First-principles data

OZr₃ (space group R3̄c, No. 167) by r2SCAN → calculated E_g 0.00 eV
Sr4Bi3 (space group I-43d) by HSE06 → calculated E_g 0.00 eV
Cu3Bi3Sn2 (space group P4mm) by RPBE → calculated E_g 0.00 eV
In₂N₄ScY (space group Pmm2, No. 25), +1.6% uniaxial strain along [100], other dimensions held by optB88-vdW → calculated E_g 1.04 eV
InGaN2 (space group P-4m2) by PBEsol → calculated E_g 0.32 eV; vs experimental value: In0.5Ga0.5N (alloy, wurtzite, P63mc): band gap 1.75 eV (film, 295 K, optical absorption)
C₃HfMoTa (space group P3̄m1, No. 164), P-3m1 order with 0% unlike pairs by PBEsol+SOC → calculated E_g 0.00 eV
Mg₃O₄Zn (space group Cmmm, No. 65), -3% biaxial strain in the (001) plane, other dimensions held by WC → calculated E_g 3.75 eV
Ba₂I₂S (space group Ibam, No. 72) by HSE06@PBE → calculated E_g 3.69 eV
C₂GeSi (space group P6̄m2, No. 187) by HSE06 → calculated E_g 1.11 eV
fluorite calcium fluoride by r2SCAN → calculated E_g 7.98 eV; vs experimental value: band gap 12.0 eV (298 K)
AlAs₃Ga₂ (space group P3m1, No. 156) by HSE06 → calculated E_g 1.61 eV
delta-AlH₃O₃, +2% biaxial strain in the (001) plane by PBE0@PBE → calculated E_g 8.09 eV
Ge₂O₇SnZn (space group C2, No. 5) by GW (G0W0 from PBE) → calculated E_g 4.21 eV
BaSrTi₂O₆ (BST50) (space group Fm3̄m, No. 225) by PBE → calculated E_g 1.78 eV; vs experimental value: Ba0.5Sr0.5TiO3 (alloy, Pm-3m): optical gap 3.05 eV (film, spin-coated at 5500 rpm on Si, annealed at 850 C, Tauc plot from reflectance)
BiGe₂LiO₆ (space group P4/mmm, No. 123) by r2SCAN → calculated E_g 1.01 eV
Al₃InN₅Y (space group Imm2, No. 44), on the lattice of YSc3InN5 by PBEsol → calculated E_g 0.63 eV